When Sr3Nb2TiO9 (P-3m1) is calculated with r2SCAN meta-GGA, the compression modulus is 187 GPa.
When FrK2NbO4 (I-42m) is calculated with PET-MAD-S 1.6 (machine-learned potential), the compression modulus is 35 GPa.
When ZnSe (R3m) is calculated with HSE06 hybrid DFT, the compression modulus is 62 GPa. Experimentally, ZnSe (F-43m) has a bulk modulus of 62.4 GPa.
When BaSr2O3 (C2/c) is calculated with DFT (PBEsol), the compression modulus is 86 GPa.
We ran EAM (force field) on AuCu2Ag (P4/mmm) and found that its compression modulus is 126 GPa.
We ran HISS on Ca2YS3 (P-3m1) and found that its compression modulus is 74 GPa.
We ran MACE-MPA-0 (machine-learned potential) on Mn6Zn7 (R-3m) (remark: not the ground state) and found that its compression modulus is 62 GPa.
We ran DFT (PBEsol) on Li3PSe4 (Pmn2_1) and found that its compression modulus is 27 GPa.
We ran SevenNet-l3i5 (machine-learned potential) on Y3O (P6_322) and found that its compression modulus is 89 GPa.
When Ba2NiAg3Si2 (P3m1) is calculated with r2SCAN meta-GGA, the compression modulus is 57 GPa.
When Y3PdIn5 (P-62m) is calculated with DFT (PBEsol), the compression modulus is 79 GPa.
We ran SevenNet-0 (machine-learned potential) on NiTiSb2O8 (Cmmm) and found that its compression modulus is 167 GPa.
When Hf3ZrO2Te2 (P3m1) is calculated with MACE-MPA-0 (machine-learned potential), the compression modulus is 132 GPa.
We ran MACE-MPA-0 (machine-learned potential) on InSnPS6 (R3) and found that its compression modulus is 49 GPa.
When InAl5As4Bi2 (P3m1) is calculated with r2SCAN meta-GGA, the compression modulus is 59 GPa.
We ran MACE-MPA-0 (machine-learned potential) on USbS (P4/nmm) and found that its compression modulus is 75 GPa.
We ran PET-OMAD-S (machine-learned potential) on W2GeSn3 (Cm) and found that its compression modulus is 148 GPa.
We ran DFT (PBEsol) on Ca2Pt2Ga (Immm) and found that its compression modulus is 89 GPa.
We ran DFT (PBEsol) on SrCu4Sn (F-43m) and found that its compression modulus is 92 GPa.
When Cd2InSbO6 (R3) (on the lattice of Mg2InSbO6) is calculated with DFT (PBEsol), the compression modulus is 267 GPa.
When ZrNbV4 (Cm) is calculated with PET-OMAD-S (machine-learned potential), the compression modulus is 144 GPa.
When γ-CuI is calculated with PET-MAD-S 1.6 (machine-learned potential), the compression modulus is 46 GPa. Experiment gives it a bulk modulus of 36.6 GPa (powder, high-pressure neutron diffraction).
When TaCoSi (F-43m) is calculated with DFT (PBEsol), the compression modulus is 220 GPa.
We ran rev-vdW-DF2 on Ni3Si (Pm-3m) and found that its compression modulus is 221 GPa.